We ran PBE+D3(BJ) on Si3GeN4SeO in P1 (-1.5% biaxial strain in the (100) plane) and found that its calculated band gap is 3.63 eV.

When ordered NiGe0.375Si0.625 in Pm (-0.75% biaxial strain in the (001) plane) is calculated with GGA-PBEsol, the calculated band gap is 0.00 eV.

We ran optB88-vdW on Tl2SbBi in P4/mmm (+1% uniaxial strain along [001]) and found that its calculated band gap is 0.00 eV.

We ran HSE06@PBE on Zn4SSe2Te in Ama2 and found that its calculated band gap is 2.00 eV.

When wurtzite mercury(II) sulfide is calculated with HSE, the calculated band gap is 0.41 eV. Measurements on HgS (cinnabar (alpha), P3121) find a band gap of 2.1 eV (direct).

When ordered Cd0.5Zn0.5S in R-3m is calculated with GGA-PBE (remark: doubtful: the gap is so narrow that the bands may be crossed or inverted), the calculated band gap is 0.08 eV.

We ran GGA-PBE on MgCaAsBr in Pmm2 (at 1 GPa) and found that its calculated band gap is 1.09 eV.

When Mg4GeBr4 in P-43m is calculated with PBE0, the calculated band gap is 2.07 eV.

When In2Cu2S3Se in C2 is calculated with mBJ, the calculated band gap is 0.64 eV. Measurements on CuInSe0.5S1.5 (alloy, I-42d) find a band gap of 1.33 eV (film, 295 K, optical transmission).

When CsLiH4SO5 in Cm (-3% biaxial strain in the (001) plane) is calculated with HSE06@PBE, the calculated band gap is 6.00 eV.

We ran WC on GeBiGaSe4 in I-4m2 and found that its calculated band gap is 0.00 eV.

We ran revTPSS on AlInAsSb in P3m1 (at 4 GPa) and found that its calculated band gap is 0.00 eV.

When ordered ZnS0.75Se0.25 in P3m1 is calculated with PBE0@PBE, the calculated band gap is 3.21 eV.

We ran GGA-PBEsol on Sr5Cl2Br8 in P4/n and found that its calculated band gap is 4.49 eV.

When Ga3InSe3S in P3m1 (+3% shear strain between [11-20] and [0001]) is calculated with PBE+D3(BJ), the calculated band gap is 0.57 eV.

When SrLi2GeS4 in I-42m (+1.6% biaxial strain in the (001) plane) is calculated with PBE0@PBE, the calculated band gap is 3.87 eV. Experiment gives unstrained SrLi2GeS4 (I-42m) a band gap of 3.75 eV (powder, optical absorption edge).

When Ni2Pd2GeSi3 in Pm (+1% biaxial strain in the (001) plane) is calculated with AM05, the calculated band gap is 0.00 eV.

We ran HSE06@PBE on K2S3 in Pnma and found that its calculated band gap is 2.32 eV.

When wurtzite zinc monoxide in P63mc is calculated with HSE06+D3(BJ)-ATM, the calculated band gap is 2.53 eV. Experiment gives it a band gap of 3.3 eV (adamantine, 300 K).

We ran GGA-PBEsol on Ni4Re in I4/m and found that its calculated band gap is 0.00 eV.

When GeF2 (germanium(II) fluoride) in Pnma is calculated with HSE06@PBE, the calculated band gap is 5.24 eV.

We ran r²SCAN on ordered Si2.5Ge0.5P4 in Pm (remark: doubtful: the gap is so narrow that the bands may be crossed or inverted) and found that its calculated band gap is 0.06 eV.

When BeSO4 (anhydrous beryllium sulfate) in F-43m is calculated with r²SCAN, the calculated band gap is 6.76 eV.

When K4SnS4 in P-43m is calculated with PBE0@PBE, the calculated band gap is 3.72 eV.

When Ba2ZrTiO6 in Fm-3m (started as Fm-3m) is calculated with r²SCAN, the calculated band gap is 2.82 eV. As measured, Ba2ZrTiO6 (alloy, Pm-3m) has a band gap of 3.3 eV (diffuse reflectance).

We ran HSE on Sc2Ge2Se5 in P-3m1 and found that its calculated band gap is 1.18 eV.

When B1 rubidium chloride is calculated with r²SCAN, the calculated band gap is 5.56 eV. Experimentally, RbCl (Fm-3m) has a band gap of 8.5 eV (NaCl structure).

When Ge2CO6 in C222 (on the lattice of Si2CO6) is calculated with GGA-PBE, the calculated band gap is 3.82 eV.

We ran LAK on GeO2 (germanium(IV) oxide) in P6422 and found that its calculated band gap is 3.94 eV. In the lab, GeO2 (rutile, P42/mnm) shows a band gap of 4.68 eV (10 K, optical absorption).

When KAlMo2O8 (potassium aluminium molybdate) in P-3m1 (at 3 GPa) is calculated with HSE06@PBE, the calculated band gap is 5.75 eV.

We ran WC on ZnMnSeTe in R-3m (spins ferromagnetic) and found that its calculated band gap is 0.00 eV.

When zinc-blende InAs in F-43m (-1% biaxial strain in the (001) plane) is calculated with HSE, the calculated band gap is 0.46 eV. Experiment gives unstrained InAs (zinc blende, F-43m) a band gap of 0.36 eV.